Simulation summary

| crystal | space group | system | experimental value | theory | remark | result |
|---|---|---|---|---|---|---|
| MnFeCo2 | P4mm, no. 99 | (110)-oriented surface, 6.9 Å film | - | SevenNet-0 (machine-learned potential) | - | surface energy 2.15 J/m2 |
| Pb2FeNbO6 | Pmm2 | N substituting for O (next to 2 Nb), 8.33% N | - | DFT (PBEsol) | not the ground state; doubtful | lattice constant c 4.018 Å; change in volume per atom -2.592 % |
| Ge2SSe | Pmn2_1, no. 31 | - | - | optB88-vdW | - | bulk modulus 28 GPa |
| CsRbBi2F8 | P2/m | - | - | DFT (PBEsol) | doubtful | mean electron effective mass 1.31 m_e |
| SnGeS4 | P3m1, no. 156 | Sb_Sn, 1 in 4 | - | MACE-MPA-0+D3(BJ) (machine-learned potential) | - | substitution energy 0.90 eV |
| MoN | P6_3/mmc, no. 194 | neutral C_i, 32-atom cell | - | DFT (PBEsol) | - | density of states within about 0.4 eV of the Fermi level 0.362 states/eV per atom |
| Hf2Sn2TeS3Se4 | P1, no. 1 | - | - | r2SCAN meta-GGA | - | density 4.825 g/cm³; mean distance to the nearest neighbour 2.468 Å; lattice constant a 6.779 Å; lattice constant b 6.896 Å; lattice constant c 8.562 Å; mean distance from S to its 2 nearest neighbours 2.406 Å |
| W2Mo2S2Te5Se | Pm, no. 6 | - | - | PBE+D3(BJ) | - | density 8.409 g/cm³; mean distance to the nearest neighbour 2.568 Å; lattice constant a 5.815 Å; lattice constant b 3.380 Å; lattice constant c 13.47 Å; β of the conventional cell 91.36 ° |
| Hg3S2Te | P3m1 | Zn substituting for Hg (next to 3 S and 1 Te), 1 in 12 | - | r2SCAN meta-GGA | - | substitution energy -0.96 eV |
| Hg3ZnS2Se2 | Pmm2, no. 25 | - | - | r2SCAN meta-GGA | - | volume 26.0 Å³/atom |
| ZrCoH3 | Cmcm | (100) surface, 7.1 Å film | - | DFT (PBE) | - | work function 3.72 eV |
| rocksalt NaCl | Fm-3m, no. 225 | (110)-oriented surface, 4.0 Å film | bulk NaCl (Fm-3m): band gap 8.5 eV | LAK | - | computed smallest direct gap 5.247 eV |
| InGa3Te4 | I422, no. 97 | - | - | MACE-MPA-0 (machine-learned potential) | - | highest zone-centre vibration of the computed cell 211.5 cm⁻¹ |
| hcp In | P6_3/mmc, no. 194 | Mg_In, 1 in 36 | - | r2SCAN meta-GGA | - | lattice constant a 3.329 Å; lattice constant c 5.473 Å; mean distance from the doped site to its 12 nearest neighbours 3.305 Å; change in volume per atom -0.617 % |
| MoSeTe | P63mc | sheet, 2 layers | - | PBE+D3(BJ) | doubtful | hole mass (harmonic mean over directions) 1.403 m_e |
| C49 TiSi2 | Cmcm | (001) surface, 5.3 Å film | TiSi2 (Fddd): work function 4 eV | DFT (PBEsol) | - | work function 4.49 eV |
| PdPtTe2 | P-3m1, no. 164 | neutral Te_Pt, 36-atom cell | - | DFT (PBEsol) | - | density of states within about 0.4 eV of the Fermi level 0.501 states/eV per atom |
| SnGe3C4 | Pm, no. 6 | Ga_Ge (site 1 of 3), 1 in 12 | - | PET-OMAD-S (machine-learned potential) | - | substitution energy -0.06 eV |
| CuAu-ordered InGaSb2 | P-4m2, no. 115 | Cd_Ga, 1 in 8 | - | DFT (PBE) | - | lattice constant a 4.561 Å; lattice constant c 6.447 Å; mean distance from the doped site to its 4 nearest neighbours 2.833 Å; change in volume per atom 0.824 % |
| ZrO2 | P4_2/nmc, no. 137 | (100)-oriented surface, 5.4 Å film | ZrO2 (tetragonal, P42/nmc): smallest direct gap 5.87 eV (film, nanostructure, 5 nm layers in Al2O3 nanolaminate, Al2O3 absorption subtracted, optical transmission and reflection) | DFT (PBE) | - | computed smallest direct gap 2.653 eV |
| CoNiB2 | Amm2, no. 38 | (010)-oriented surface, 8.8 Å film | - | DFT (PBE) | - | density of states within about 0.2 eV of the Fermi level 0.531 states/eV per atom |
| Cd3HgSe3S | Pm, no. 6 | - | - | PBE+D3(BJ) | doubtful: it includes the strain energy of another functional's geometry | energy of mixing from Cd3HgSe4 and Cd3HgS4 in the Pm structure -0.925 meV/atom |
| Ta2C | Pbcn | (001) surface, 8.1 Å film | - | DFT (PBEsol) | - | work function 3.70 eV |
| Ba2CaWO6 | I4/m, no. 87 | K_Ba, 1 in 6 | - | r2SCAN meta-GGA | - | lattice constant a 5.937 Å; lattice constant c 8.429 Å; mean distance from the doped site to its 12 nearest neighbours 3.017 Å; change in volume per atom 0.175 % |
| Mg3Ag5 | C222, no. 21 | - | - | r2SCAN meta-GGA | doubtful: it includes the strain energy of another functional's geometry | formation energy -0.15 eV/atom |
| Ag2AlGaS4 | I-4, no. 82 | neutral V_Ga, 32-atom cell, from the pure elements | - | r2SCAN+D4 | doubtful: it includes the strain energy of another functional's geometry | formation energy 5.11 eV |
| AlAg | P4/mmm | - | - | EAM (force field) | - | elastic Debye temperature 277.9 K |
| Hf2Sn2Te3SSe4 | - | nanosheet | - | WC | - | density of states within about 0.4 eV of the Fermi level 0.292 states/eV per atom |
| Ta5Nb | P2/m, no. 10 | - | - | PET-OMAD-S (machine-learned potential) | - | volume 17.7 Å³/atom |
| MnCoAlSi | F-43m, no. 216 | - | - | DFT (PBEsol) | - | lowest optical phonon at the zone centre (negative if imaginary) 248.8 cm⁻¹ |
| Mg3Sb2 | P-3m1 | - | a = 4.57, c = 7.22 Å | DFT (PBEsol) | - | lattice constant a 4.555 Å; lattice constant c 7.181 Å |
| In2PAs | Pm, no. 6 | - | - | DFT (PBEsol) | - | mean distance from In to its 4 nearest neighbours 2.591 Å |